Calculated properties

- strontium lutetium silver sulfide (SrLuAgS₃) (Cmcm, #63): DFT (PBEsol) speed of sound (shear waves, polycrystal) 1.996 km s⁻¹, Debye temperature derived from elastic moduli 239.5 K
- strontium zinc germanide (Sr₂Zn₃Ge) (Pmm2, #25): MS-B86bl E_f -0.34 eV/atom
- cubic AlSb: r2SCAN meta-GGA volume per atom 29.5 Å^3/atom [experimental value: volume 28.86 Å³/atom (diffraction)]
- CaAuAgSiGe (C222₁, #20): r²SCAN+D3(BJ) volume per atom 19.2 Å^3/atom
- AlB4N3P2 (Cm): DFT-LDA volume per atom 8.5 Å^3/atom
- intermetallic Rh₂AuAl (P4/mmm, #123): HSE06 hybrid DFT (remark: without LO-TO splitting) highest phonon wavenumber at q = 0 (without LO–TO splitting) 250 cm-1
- Hg3ZnTe4 (Amm2): DFT (PBEsol) E_f -0.20 eV/atom
- PbSnSeS (Pmm2, #25), (100) plane strained biaxially by +1%: DFT (PBEsol) volume per atom 26.5 Å^3/atom
- Sr2CdMoO6 (I4/m): DFT (PBEsol) E_f -2.34 eV/atom
- barium copper silicide (BaCu₃Si) (R3m, #160): DFT-LDA electronic density of states near the Fermi level (within about 0.2 eV) 0.318 states/eV per atom
- CoAuAg2 (R3m): MACE-MPA-0 (machine-learned potential) minimum optical phonon frequency ω_min at the Γ point (imaginary modes negative) 46.00 cm-1
- MnPt5 (Cmmm): SOGGA electronic density of states near the Fermi level (within about 0.2 eV) 1.052 states/eV per atom, degree of spin polarisation around E_F 22.73 %, maximum local spin moment 3.630 Bohr magnetons
- Ta₂Mo₂GeSi (P4mm, #99): r²SCAN-L E_f -0.20 eV/atom
- indium tin fluoride (In₂SnF₄) (I4/mmm, #139): DFT-LDA minimum optical phonon frequency ω_min at the Γ point (imaginary modes negative) 59.39 cm-1
- Bi₃SbO₂Se₄ (Cm, #8): DFT (PBEsol) calculated band gap E_g 0.97 eV
- intermetallic Al₃TiRh₄ (P4/mmm, #123): RPA@r²SCAN E_f -1.04 eV/atom
- gamma-GaSe (R3m), +4.5% shear strain between [11-20] and [1-100]: r²SCAN+D3(BJ) calculated band gap E_g 1.34 eV [experimental value: unstrained GaSe (R3m): band gap 2.1 eV (Photoluminescence)]
- calcium cadmium zinc sulfide (CaCdZnS₃) (Cm, #8): DFT (PBEsol) speed of sound (shear waves, polycrystal) 1.776 km s⁻¹, Debye temperature derived from elastic moduli 206.8 K
- intermetallic Ta₄WRu₃ (P4/mmm, #123): DFT-LDA electronic density of states near the Fermi level (within about 0.2 eV) 0.931 states/eV per atom
- intermetallic NbCu₂ (I4/mmm, #139), with the lattice vectors of NbNi₂: r2SCAN meta-GGA (remark: without LO-TO splitting) highest phonon wavenumber at q = 0 (without LO–TO splitting) 297 cm-1
- InAl3P3As (P3m1): r2SCAN meta-GGA ρ_calc 3.375 g/cm3, average nearest-neighbor distance ⟨d_NN⟩ 2.407 Å, lattice parameter a 3.972 Å, unit-cell edge length c 13.09 Å, ⟨d_NN⟩ (As site, 4-fold coordination) 2.448 Å
- In₄NP₃ (P4̄m2, #115): r2SCAN meta-GGA ρ_calc 5.154 g/cm3, average nearest-neighbor distance ⟨d_NN⟩ 2.430 Å, lattice parameter a 4.032 Å, unit-cell edge length c 11.22 Å, ⟨d_NN⟩ (In site, 4-fold coordination) 2.462 Å
- potassium cadmium indium selenide (KCd₂InSe₄) (I4̄2m, #121), (001) plane strained biaxially by +1%: DFT (PBEsol) (remark: doubtful: it relaxed to a cell whose proportions differ from the given one's by over 8%) volume per atom 30.5 Å^3/atom
- intermetallic WIrTiAl (F4̄3m, #216): optB88-vdW minimum optical phonon frequency ω_min at the Γ point (imaginary modes negative) 89.09 cm-1
- VSiGe (P3212): r2SCAN meta-GGA volume per atom 13.4 Å^3/atom
- copper mercury indium telluride (CuHg₂InTe₄) (Cm, #8): MACE-MPA-0 (machine-learned potential) E_f -0.23 eV/atom
- NaCuHgSnSe4 (I-4): DFT-LDA (remark: doubtful: it includes the strain energy of another functional's geometry) E_f -0.37 eV/atom
- KLaGe₂O₆ (Imm2, #44): r²SCAN+D3(BJ) E_f -2.35 eV/atom
- hexagonal Al₄SiC₄, +2% uniaxial deformation along [11̄00]: PBE0 calculated direct band gap 3.286 eV, E_strained − E_unstrained 4.613 meV atom⁻¹, uniaxial stress σ (positive in tension) 6.594 GPa [experimental value: unstrained Al4SiC4 (hexagonal wurtzite-type Al4SiC4, P63mc): smallest direct gap 3.2 eV (phase modulated spectroscopic ellipsometry)]
- magnesium cadmium zinc telluride (Mg₂CdZnTe₄) (P4̄2m, #111): r²SCAN+D3(BJ)-ATM volume per atom 32.3 Å^3/atom
- POFCl₂ (P2₁/c, #14), 2 GPa: r²SCAN+D4 volume per atom 18.6 Å^3/atom
- BaMg2O3 (Immm), -2.25% biaxial strain in the (010) plane: rigid-ion Morse (force field) E_strained − E_unstrained 8.470 meV atom⁻¹, avg. in-plane stress (+ = tension) -4.757 GPa